First-principles data

| compound | symmetry | system | method | remark | net magnetization [μB/atom] | experiment |
|---|---|---|---|---|---|---|
| vanadium ditelluride (VTe2) | No. 186 | - | HSE06+D3(BJ) | - | 0.5 | - |
| cesium hexafluoroosmate(V) (CsOsF6) | No. 166 | - | mBJ | - | 0.4 | - |
| NiSnF6 | No. 148 | -1% uniaxial strain parallel to [0001] | DD-r2SCANH | - | 0.2 | - |
| PdRuF6 | R-3 | -0.5% biaxial strain in the (0001) plane | DFT-PBEsol | doubtful: two programs disagree under PBEsol | 0.0 | - |
| FeRh5 | No. 10 | - | DFT-r2SCAN | - | 0.6 | - |
| LiYNiSi | No. 216 | with the lattice vectors of LiYPdSi | AM05 | - | 0.0 | - |
| InTi3Ag2 | No. 123 | - | optB88-vdW | doubtful | 0.2 | - |
| TiTe3 | P4/mmm | - | MS-PBEl | - | 0.5 | - |
| Fe2CoGe | No. 12 | - | DFT-HSE06 | - | 2.0 | Fe2CoGe (F-43m): saturation moment per atom = 1.25 μB (polycrystal, 5 K, SQUID magnetometry at 5 T) |
| CoMn | No. 123 | - | DFT-HSE06 | - | 1.0 | - |
| SrCr2C2 | I4/mmm | - | r2SCAN+SOC | - | 0.8 | - |
| In2CoSn | No. 194 | - | DFT-r2SCAN | - | 0.3 | - |